With PBE+U, we obtain for TaVO₄ (P4̄2₁m, tetragonal) (keeping the TaNbO₄ lattice) a computed E_g of 2.18 eV.
With HSE, we obtain for ordered BaZr₀.₅Ti₀.₅O₃ (P4mm, tetragonal) a computed E_g of 3.86 eV. When BaZr0.5Ti0.5O3 (alloy, Pm-3m) is measured, the band gap is 3.3 eV (diffuse reflectance).
Calculations on 1T-HfS2 (P-3m1) with optB88-vdW yield a computed E_g of 1.03 eV. When HfS2 (P-3m1) is measured, the band gap is 2.0 eV (1T layered).
Calculations on ordered AlAs₀.₅P₀.₅ (P4̄m2, tetragonal) (uniaxial strain ε = +1.5% along [001]) with PBE0@PBE yield a computed E_g of 2.44 eV.
With GGA-PBEsol, we obtain for YSc₂In₂N₅ (Imm2, orthorhombic) ((001) biaxial strain, ε = -1%) a computed E_g of 0.86 eV.
With GGA-PBEsol, we obtain for YScN₂ (C2/m, monoclinic) ((001) biaxial strain, ε = +1%) a computed E_g of 0.00 eV.
With GGA-PBEsol, we obtain for AgCuIn2 (Pmm2) (at 8 GPa) a computed E_g of 0.00 eV.
With HSE03, we obtain for Ti₃SiO₈ (P2/m, monoclinic) ((001)-plane biaxial strain: -3.6%, cell clamped out of plane) a computed E_g of 2.99 eV.
Calculations on ordered Ba₀.₅Sr₀.₅TiO₃ (P4/mmm, tetragonal) (uniaxial strain ε = -1.5% along [001]) with GGA-PBEsol yield a computed E_g of 1.74 eV. When Ba0.5Sr0.5TiO3 (alloy, Pm-3m) is measured, the optical gap is 3.05 eV (film, spin-coated at 5500 rpm on Si(100), annealed 850 C, reflectance Tauc plot).
Calculations on ThGa (Pnma, orthorhombic) (uniaxial strain ε = -0.75% along [001]) with r²SCAN yield a computed E_g of 0.00 eV.
With HSE03, we obtain for Ba2HfZrO6 (P4/mmm) a computed E_g of 4.61 eV.
With GGA-PBEsol, we obtain for MoSiC2 (P-4m2) a computed E_g of 0.00 eV.
Calculations on ZnNiTe2 (P-3m1) with DFT-LDA yield a computed E_g of 0.00 eV.
Calculations on ordered LiTa₀.₅Nb₀.₅O₃ (I4mm, tetragonal) ((001) biaxial strain, ε = +0.75%) with GGA-PBE yield a computed E_g of 1.86 eV.
Calculations on SnNF (F4̄3m, cubic) with vdW-DF-C09 yield a computed E_g of 0.00 eV.
Calculations on GeSi₂ (I4̄m2, tetragonal) ((001) biaxial strain, ε = -1%) with HSE yield a computed E_g of 1.04 eV.
With GGA-PBEsol, we obtain for CdGeAs₂ (cadmium germanium arsenide) (Aem2, orthorhombic) ((100) biaxial strain, ε = +0.8%) a computed E_g of 0.00 eV. In the lab, unstrained CdGeAs2 (I-42d) shows a band gap of 0.53 eV.
Calculations on B2 ScAl ((001) biaxial strain, ε = +1.2%) with r²SCAN yield a computed E_g of 0.00 eV.
With DFT-LDA, we obtain for ordered Hf₀.₅Zr₀.₅S₂ (P2/m, monoclinic) (+4.5% shear deformation between [010] and [100]) a computed E_g of 0.55 eV.
With r2SCAN+D3(BJ), we obtain for ordered Hf₀.₅Zr₀.₅SeTe (P3̄m1, trigonal) a computed E_g of 0.00 eV.
With HSE06@PBE, we obtain for scheelite zirconium germanate ((110)-plane biaxial strain: +2.4%, cell clamped out of plane) a computed E_g of 5.65 eV.
With r²SCAN, we obtain for BaSnZr₂O₆ (Amm2, orthorhombic) a computed E_g of 3.55 eV.
Calculations on Ca2SeTe (R-3m) (-1% biaxial strain in the (10-10) plane) with GGA-PBE yield a computed E_g of 1.51 eV.
With LAK, we obtain for Ti₃Co₃Ge₂Si (P6̄, hexagonal) (uniaxial strain ε = +3.6% along [11̄00]) a computed E_g of 0.00 eV.